DFT results

Q: What does optB88-vdW give for a neutral Sb-on-Au antisite in AuInSb (gold indium antimonide) (F-43m) (vs. pure elements, 48 atoms/cell) (remark: doubtful: it includes the strain energy of another functional's geometry)?
A: The defect formation enthalpy ΔH_f is 1.05 eV.

Q: What does r²SCAN+rVV10 give for the (010) surface of BaBi2O6 (Fddd) (8.1 Å film)?
A: The surface formation energy is 0.88 J/m².

Task: estimate the r²SCAN+D3(BJ) result for the neutral Ta vacancy in TaS2H (R3m) (28-atom supercell).
Answer: calculated widest band gap in the vicinity of the Fermi level 1.978 eV and calculated occupied-unoccupied gap 0.000 eV

Q: What does HSEsol give for a Sb dopant on a Sc site in Sc4C3 (scandium carbide) (I-43d) (site fraction 1/16)?
A: The calculated widest band gap in the vicinity of the Fermi level is 1.225 eV and the calculated occupied-unoccupied gap is 1.225 eV.

Q: What does r²SCAN+D3(BJ) give for Br substituting for Se (site 2 of 6) in In5Ga3Se6S2 (P3m1) (16.7% Br)?
A: The calculated occupied-unoccupied gap is 0.000 eV.

Task: estimate the mBEEF result for Ti2SiAs3 (P-4m2).
Answer: DOS within ~0.4 eV of E_F 0.324 states/eV per atom

Task: estimate the r²SCAN result for the (010) surface plane of Sc3TaNb2C6 (scandium tantalum niobium carbide) (C2/m) (9.5-Å-thick slab).
Answer: DOS within ~0.2 eV of E_F 0.183 states/eV per atom

Q: What does BEEF-vdW give for Li2BaGeO4 (100) (I-42m) (10.8-Å-thick slab) (remark: doubtful: it includes the strain energy of another functional's geometry)?
A: The surface formation energy is 0.78 J/m².

Task: estimate the r²SCAN+SOC result for the neutral Ag vacancy (next to 9 Ag and 3 Cu) in Ag4Cu3 intermetallic (R-3m) (28-atom supercell).
Answer: DOS within ~0.4 eV of E_F 0.275 states/eV per atom

Task: estimate the r²SCAN result for La2Ni2Zn (C2/m).
Answer: bulk modulus 74 GPa

Task: estimate the PET-MAD-S 1.6 (machine-learned potential) result for SiSn (P63mc).
Answer: average volume per atom 27.4 Å³ per atom

Task: estimate the GGA-PBEsol result for the neutral Zr vacancy in ZrVRh6 intermetallic (P4/mmm) (32-atom supercell).
Answer: DOS within ~0.4 eV of E_F 0.915 states/eV per atom

Q: What does LDA give for a Sc dopant on a Zr site in ZrNbV4 intermetallic (F-43m) (site fraction 1/4)?
A: The DOS within ~0.4 eV of E_F is 1.655 states/eV per atom.

Task: estimate the LDA result for AlSiP3 (001) (Pnma) (6.1-Å-thick slab).
Answer: electron affinity 4.22 eV

Q: What does GGA-PBEsol give for Hf2AgCu (P4mm)?
A: The DOS within ~0.4 eV of E_F is 0.510 states/eV per atom.

Q: What does SevenNet-0 (machine-learned potential) give for Li3Hg2In3Se8 (lithium mercury indium selenide) (P-4)?
A: The formation energy is -0.71 eV/atom.

Task: estimate the optB88-vdW result for tetragonal SrTiO3.
Answer: calculated widest band gap in the vicinity of the Fermi level 1.912 eV and calculated occupied-unoccupied gap 1.912 eV
Experimentally, SrTiO3 (I4/mcm) has a band gap of 3.26 eV (perovskite, single crystal, 3 K, optical absorption).

Q: What does MACE-MPA-0 (machine-learned potential) give for a neutral Nb-on-Mo antisite in Nb6MoSn intermetallic (Pm-3) (vs. pure elements, 32 atoms/cell)?
A: The defect formation enthalpy ΔH_f is 0.41 eV.

Q: What does GGA-PBEsol give for a Pb dopant on a Sn site in In4Sn intermetallic (C2/m) (site fraction 1/6)?
A: The substitution energy E_sub is 0.26 eV.

Task: estimate the HSE06 result for Cd2Zn3Se2Te3 (Cm).
Answer: formation energy -0.68 eV/atom

Task: estimate the r²SCAN result for BaCu2InSe2S2 (Fmm2).
Answer: average volume per atom 23.9 Å³ per atom

Q: What does mBEEF give for La4SSe5 (Immm) (remark: doubtful)?
A: The direction-averaged hole mass m_h (harmonic mean) is 0.858 m_0.

Task: estimate the r²SCAN result for KCaAs (P4/nmm).
Answer: formation energy -1.04 eV/atom

Q: What does r²SCAN give for Ni6SbTe2 (I4mm)?
A: The average volume per atom is 15.2 Å³ per atom.